LiAuSn (P6₃/mmc, No. 194)
functional: r2SCAN+rVV10
volume: 19.0 Å³ per atom
measured: volume = 19.01 Å³/atom (diffraction)

rhombohedral CaC₆
functional: r2SCAN
net magnetic moment: 0.00 μB per atom

BiBO3 (R3)
functional: HSE06
electronic permittivity: 3.81
lowest optical vibration at Γ: 125 cm⁻¹
highest vibration at Γ, with the longitudinal shift: 1372 cm⁻¹

Li₂CuAl (P4/nmm, No. 129)
functional: r2SCAN+rVV10
net magnetic moment: 0.00 μB per atom